crystal	symmetry	case	method	remark	result	observed
Eu$_5$Re$_3$Zn$_2$	I2$_1$3	-	PBE+U	-	volume 25.8 A^3/atom	-
MoTe$_2$	-	sheet, +1.5% in-plane uniaxial strain perpendicular to the shortest lattice vector	DFT (LDA)	-	density of electronic states g(E) within roughly 0.2 eV on either side of the Fermi level 0.235 states/eV per atom; strain energy per atom 2.469 meV/atom; in-plane uniaxial stress (+ tensile, − compressive) 1.255 N/m	-
cubic K$_2$SnCl$_6$	-	+1% strain applied along the [111] axis	DFT-PBEsol	-	volume 27.5 A^3/atom	unstrained K2SnCl6 (Fm-3m): volume 27.45 Å³/atom (diffraction)
Bi	C2/m	-	MACE-MPA-0 (machine-learned potential)	-	volume 34.8 A^3/atom	Bi (R-3m): volume 35.38 Å³/atom (diffraction)
NiRu	P4/mmm	-	DFT-PBEsol	-	bulk modulus 288 GPa	-
Ga$_2$PAs	P3m1	constrained to the In$_2$PAs lattice	DFT-PBE	-	mean nearest-neighbor separation 2.603 Å; mean bond length between the Ga site and its 4 nearest neighbours 2.631 Å	-
In$_2$Ga$_3$N$_5$	R3m	under biaxial strain of +1% in the (0001) plane	SevenNet-l3i5+D3(BJ) (machine-learned potential)	-	volume 13.4 A^3/atom	-
ZrSi$_3$O$_8$	C2/m	-	r2SCAN+rVV10	doubtful: it includes the strain energy of another functional's geometry	formation enthalpy -3.04 eV/atom	-
2H-ZnSe	-	-	DFT-PBE	-	volume 23.5 A^3/atom	volume 22.39 Å³/atom (diffraction)
Ag$_5$NiSn$_2$	Pmm2	-	LAK	-	calculated electronic band gap 0.00 eV	-
Sn$_3$Zr$_2$TiO$_9$	Amm2	-	DFT-PBEsol	-	formation enthalpy -2.44 eV/atom	-
MnNbO$_4$	I$\bar{4}$m2	-	DFT-PBE	-	net magnetic moment μ 0.66 μB per atom	-
Ga4Al2As5Sb	Pm	-	DFT-PBEsol	doubtful: the gap is so narrow that the bands may be inverted	CBM effective mass 0.03 m0	-
PbSrSn$_2$O$_6$	Fm$\bar{3}$m	-	DFT-PBEsol	doubtful: it includes the strain energy of another functional's geometry	energy relative to the I$\bar{4}$2m phase 38.28 meV/atom	-
BaB$_6$	Pm$\bar{3}$m	under biaxial strain of -3.6% in the (110) plane	DFT-PBE	without LO-TO splitting	highest Γ-point phonon frequency 1210 1/cm	-
rutile-type CoF$_2$	-	-4.5% equibiaxial strain in (001), other strain components zero	DFT-PBE	-	net magnetic moment μ 0.00 μB per atom	-
NbNiAl$_2$	I$\bar{4}$m2	-	DFT (r2SCAN)	-	volume 14.6 A^3/atom	-
MoP	P$\bar{6}$m2	-	DFT (r2SCAN)	-	density of electronic states g(E) within roughly 0.2 eV on either side of the Fermi level 0.380 states/eV per atom; average v$_F$ 6.285 10⁵ m/s	-
h-BN	-	under biaxial strain of +1.5% in the (0001) plane	GFN1-xTB (tight binding)	-	frequency of the lowest Γ-point optical mode (negative values denote imaginary frequencies) 20.28 1/cm	-
Cd2AsBr	R3m	-	rVV10	-	calculated electronic band gap 0.00 eV	-
GaB$_3$P$_4$	P$\bar{4}$3m	-	DFT-PBEsol	-	frequency of the lowest Γ-point optical mode (negative values denote imaginary frequencies) 176.0 1/cm	-
GaAl$_2$PAs$_2$	Cm	under biaxial strain of -2.25% in the (001) plane	DFT (r2SCAN)	-	hole effective mass (harmonic mean over directions) 0.262 m0	-
Mo$_2$STe$_3$	P$\bar{3}$m1	under biaxial strain of -2.25% in the (0001) plane	rev-vdW-DF2	-	length of lattice vector a 3.362 Å; lattice constant c 27.59 Å; D$_{calc}$ 7.461 g cm⁻³; mean nearest-neighbor separation 2.620 Å; shortest Mo nearest-neighbour distance 2.439 Å; maximum first-shell bond length around molybdenum 2.721 Å	-
WS$_2$	-	sheet	DFT-PBEsol	-	electron affinity χ 3.78 eV	-